DFT results

Formula  Symmetry  Case  observed  Method  Remark  Result
Zr4PdNi  I422  -  -  optB88-vdW  -  formation energy -0.42 eV atom⁻¹
LaEuAg2Cu2Ge4  C222  lattice fixed to that of SrEuAg2Cu2Ge4  -  HSEsol  -  calculated energy gap 0.00 eV
BaMg5Hg2  Immm  -  -  MACE-MPA-0 (machine-learned potential)  without LO-TO splitting  highest optical phonon frequency at Γ 239 cm^-1
alpha-B  R-3m  +1.6% biaxial strain in the (11-20) plane  unstrained B (R-3m): volume = 7.32 Å³/atom (diffraction)  PBEsol  -  average volume per atom 7.3 A^3/atom
Mn4FeNi3  Pmmm  +2% strain applied along the [010] axis  -  vdW-DF2  -  magnetic moment per atom 1.98 μ_B/atom
RuCo3GeSi3  R3  -3% biaxial strain in the (0001) plane, other dimensions held  -  r²SCAN  -  DOS within ~0.2 eV of E_F 0.327 states/eV per atom; spin polarisation near the Fermi level -65.07 %; largest local magnetic moment (spin contribution) 0.386 μ_B
TiPo  P6_3/mmc  -  -  r²SCAN  -  DOS within ~0.2 eV of E_F 0.781 states/eV per atom; average Fermi velocity 2.029 10⁵ m/s
ZnTl3AsSe4  P1  -1% biaxial strain in the (001) plane  -  HSEsol  -  calculated energy gap 0.64 eV
Sc2CdGa2  P4/mbm  -  -  SevenNet-l3i5 (machine-learned potential)  -  second-order elastic constant C44 34.41 GPa; ν_VRH 0.350; v_L (polycrystal) 4.495 km s⁻¹; isotropic aggregate V_S 2.158 km s⁻¹; Debye temperature from elastic wave velocities 265.7 K
VSnPtSe6  Cm  magnetic ordering: ferromagnetic  -  rVV10  -  lattice constant a 19.96 Å; length of lattice vector b 3.767 Å; cell parameter along the c axis 5.609 Å; calculated density 6.604 g/cm3; avg. NN distance r_NN 2.575 Å; β angle of the conventional unit cell 91.33 deg
C6H12N3OP  R3m  at 8 GPa  -  HSE06+BSE  -  exciton binding energy (lowest direct state) 1.004 eV; refractive index at λ = 589 nm from the Bethe–Salpeter equation 1.880
B2 IrAl  -  (111) biaxial strain, ε = +0.75%  -  GW (G0W0 from PBE)  -  calculated energy gap 0.00 eV
R-niobia  -  (010) biaxial strain, ε = -2%  -  HSE06  -  longest center-to-vertex distance in the O coordination polyhedron 2.144 Å; strain perpendicular to the (010) plane 1.391 %
SC16 gallium(III) arsenide  Pa-3  -1% strain applied along the [110] axis  unstrained GaAs (sphalerite, F-43m): band gap = 1.42 eV (298 K)  HSE06  -  calculated energy gap 0.00 eV
Sc2Sn3N4  P-3m1  -  -  PBEsol  -  DOS within ~0.2 eV of E_F 0.141 states/eV per atom
NbAg5  P4/mmm  -  -  r²SCAN  -  reflectivity at 589 nm 70.77 %; n at 589 nm 1.588; extinction coefficient κ (λ = 589 nm) 3.877; n at 193 nm 1.090; extinction coefficient κ (λ = 193 nm) 1.581
TmZnAl  P6_3/mmc  -  -  PBEsol  -  formation energy -0.38 eV atom⁻¹
delta-Al3Ni2  P-3m1  +1.5% shear deformation between [1-100] and [0001]  -  r²SCAN  -  DOS within ~0.2 eV of E_F 0.238 states/eV per atom; strain-induced change in total energy 0.916 meV atom⁻¹; shearing stress (τ) 1.489 GPa
CaLaAg2Pb2  P-3m1  -  -  PBEsol  -  bulk modulus K 56 GPa
calcium squarate (CaC4O4)  I4_1/amd  -  -  LAK  -  calculated lowest direct band-gap energy E_dir 4.473 eV
CoNi2Pd  P4/mmm  +2% biaxial strain in (001), no Poisson relaxation  -  WC  -  magnetic moment per atom 0.86 μ_B/atom
K3CeSb2S8  P2_1/c  -  -  MACE-MPA-0 (machine-learned potential)  -  Hill-averaged shear modulus G_H 4.53 GPa; polycrystalline Young's modulus (Hill) 11.94 GPa; ν_VRH 0.318; v_L (polycrystal) 2.429 km s⁻¹; isotropic aggregate V_S 1.255 km s⁻¹; Debye temperature from elastic wave velocities 132.8 K
PbSnZn2Te4  P3m1  -  -  r²SCAN  -  hole eff. mass (directional harmonic avg.) 0.406 mₑ; median of the optical transition energies 3.712 eV
Ru3Al2B2  Cmmm  -  -  TM  -  calculated energy gap 0.00 eV
PtAgCuAl  Pmmm  -  -  PET-MAD-S 1.6 (machine-learned potential)  without LO-TO splitting  highest optical phonon frequency at Γ 245 cm^-1
Sc3AgZn2  P-3m1  -  -  MS-B86bl  -  DOS within ~0.2 eV of E_F 0.746 states/eV per atom
RbKHgSb  P-3m1  -  -  WC  -  DOS within ~0.2 eV of E_F 0.467 states/eV per atom
Ru4Rh2NiAl7  C2/m  -  -  HSE06  doubtful: it includes the strain energy of another functional's geometry  formation energy -1.06 eV atom⁻¹
MoNb2WSe8  Pmm2  -  -  HSE06+D3(BJ)  -  calculated energy gap 0.00 eV
NaIn3As2S2  P-4m2  -  -  r²SCAN  -  hole eff. mass (directional harmonic avg.) 0.257 mₑ
NiRu3Co2  Amm2  (100) biaxial strain, ε = +1.5%  -  r²SCAN  -  longest center-to-vertex distance in the Ru coordination polyhedron 2.727 Å; strain perpendicular to the (100) plane -1.040 %
Ti2GaC MAX phase  P63/mmc  +2.4% uniaxial strain along [0001]  -  MS2  -  DOS within ~0.2 eV of E_F 0.329 states/eV per atom